Computed values

According to DFT (PBEsol), hexagonal ZrSiC₂ (space group No. 186) (remark: doubtful) has a static dielectric constant of 26.3.
According to DFT-LDA, hexagonal boron nitride (-1.2% biaxial strain parallel to (0001)) has an energy relative to the unstrained cell of 9.355 meV/atom and a mean in-plane stress, positive in tension of -15.23 GPa.
At the HSEsol level, orthorhombic SnTiBa₂O₆ (space group No. 38) (uniaxial strain ε = +1.6% along [001]) shows a calculated band gap of 3.67 eV.
According to DFT (PBEsol), tetragonal Ni₅CoFe₆ (space group No. 123) (+2% biaxial strain parallel to (001)) has a magnetic moment of 1.68 μB/atom.
According to rSCAN, hexagonal VCsI₃ (space group No. 194) (FM) has a magnetic moment of 0.60 μB/atom.
According to DFT (PBEsol), orthorhombic Sn₂Pb₄P₂O₁₃ (space group No. 44) (fixed Pb₄Sn₂Sb₂O₁₃ cell) has a hole mass (harmonic mean over directions) of 1.169 m_e.
At the DFT (PBEsol) level, hexagonal SnAuDy (space group No. 186) shows a density of states at the Fermi level of 2.697 states/eV per atom, a spin polarisation near the Fermi level of -91.49 % and a largest spin moment on one atom of 4.620 μB.
At the DFT (PBE) level, In2GaAlS6 (space group P-6m2) (at 1 GPa) shows a change in volume of -1.266 %.
At the DFT-LDA level, trigonal SnPbCS (space group No. 156) shows a calculated band gap of 0.00 eV.
At the DFT (PBEsol) level, InScAl2O6 (space group I-42m) shows a formation energy of -2.67 eV/atom.
According to PET-OMat-S (machine-learned potential), Ru4PdNi3Si4 (space group Pm) has a shear modulus (Hill average) of 78.51 GPa, a Young's modulus (Hill average) of 209.6 GPa, a Poisson's ratio (Hill average) of 0.335, a longitudinal speed of sound in a polycrystal of 6.009 km/s, a transverse speed of sound in a polycrystal of 2.995 km/s and an elastic Debye temperature of 429.6 K.
At the r2SCAN meta-GGA level, monoclinic SnSi₅C₆ (space group No. 8) (-3.6% biaxial strain parallel to (001)) shows a hole mass (harmonic mean over directions) of 0.753 m_e, an energy relative to the unstrained cell of 46.59 meV/atom and a mean in-plane stress, positive in tension of -19.42 GPa.
According to DFT (PBE), cubic Pb₃Ga (space group No. 225) has a formation energy of 0.09 eV/atom.
At the HSE06@PBE level, trigonal Ga₂InN₃ (space group No. 156) shows a calculated band gap of 1.37 eV.
At the DFT (PBEsol) level, tetragonal NiLaPS (space group No. 129) shows a volume of 18.1 Å³/atom.
At the GFN1-xTB (tight binding) level, orthorhombic ordered InP₀.₂₅As₀.₅Sb₀.₂₅ (space group No. 25) shows a volume of 29.0 Å³/atom.
At the PBE+D3(BJ) level, orthorhombic AlB₂N₃ (space group No. 36) (applied [010]–[001] shear of +3.6%) shows a calculated smallest direct gap of 4.343 eV.
At the PBE+D3(BJ) level, trigonal ordered W₀.₅Mo₀.₅S₁.₅Se₀.₅ (space group No. 156) shows a lowest optical phonon at the zone centre (negative if imaginary) of 30.76 cm⁻¹, a mean electronic relative permittivity of 12.62 and a long-wavelength refractive index (mean over directions) of 3.553.
At the r2SCAN meta-GGA level, trigonal Sn₄In₂CuAu (space group No. 164) (-0.8% biaxial strain parallel to (10-10)) shows a lattice constant c of 11.62 Å, a density of 8.069 g/cm³, a mean distance to the nearest neighbour of 2.790 Å, a shortest distance from Au to its first shell of neighbours of 2.824 Å, a longest distance from Au to its first shell of neighbours of 3.007 Å and a strain normal to the (10-10) plane of 0.879 %.
According to DFT (PBE), A15 Mo₃Ge has a density of states within about 0.2 eV of the Fermi level of 0.521 states/eV per atom.
At the DFT (PBEsol) level, MnCo (space group Pm-3m) (-3% biaxial strain in the (111) plane) shows a calculated band gap of 0.00 eV.
At the WC level, rhombohedral AgCo (space group No. 166) (AFM, alternating (11-20) planes) shows a volume of 13.9 Å³/atom.
According to r2SCAN meta-GGA, monoclinic GeC₃O₈ (space group No. 5) (remark: doubtful: it includes the strain energy of another functional's geometry) has a formation energy of -1.10 eV/atom.
Measurements on C (Fd-3m) find a volume of 5.67 Å³/atom (293 K, diffraction). According to GFN1-xTB (tight binding), C (space group Fd-3m) has a volume of 5.6 Å³/atom.
At the DFT (PBEsol) level, a nanosheet of MoSSe shows a mean in-plane Young's modulus of the sheet of 123.3 N/m.
At the DFT (PBE) level, monoclinic Ta₂ScYO₈ (space group No. 3) (uniaxial strain ε = +2% along [010]) shows a volume of 12.5 Å³/atom.
At the DFT (PBE) level, rhombohedral Al₄PtPd (space group No. 166) (P = 7.5 GPa) shows a volume of 16.6 Å³/atom.
At the MACE-MPA-0 (machine-learned potential) level, cubic Ti₂LaKO₆ (space group No. 225) shows a bulk modulus of 182 GPa.
According to DFT (PBE), trigonal strontium magnesium niobate (Sr₃MgNb₂O₉) (space group No. 164) (uniaxial strain ε = +1% along [11-20]) has an electron effective mass of 0.70 m_e.
According to MACE-MPA-0 (machine-learned potential), NaTaO3 (space group R3c) has a bulk modulus of 126 GPa.
Experiment gives unstrained Ta2O5 (Pmmm) a volume of 12.73 Å³/atom (diffraction). At the PET-MAD-S 1.6 (machine-learned potential) level, orthorhombic tantalum(V) oxide (Ta₂O₅) (space group No. 65) (+4.5% biaxial strain parallel to (001)) shows a volume of 15.0 Å³/atom.
As measured, NbN (Fm-3m) has a C11 of 608 GPa (295 K, neutron scattering) and a Poisson's ratio of 0.26 (sound velocity). As measured, NbN (hexagonal epsilon-NbN, P63/mmc) has a longitudinal speed of sound of 8.77 km/s (ceramic, 300 K, ultrasonic interferometry). At the DFT (PBE) level, NbN (space group Fm-3m) (remark: doubtful) shows a mean Fermi velocity of 8.146 10⁵ m/s, an elastic constant C11 of 644.9 GPa, a Poisson's ratio (Hill average) of 0.322 and a longitudinal speed of sound in a polycrystal of 7.600 km/s.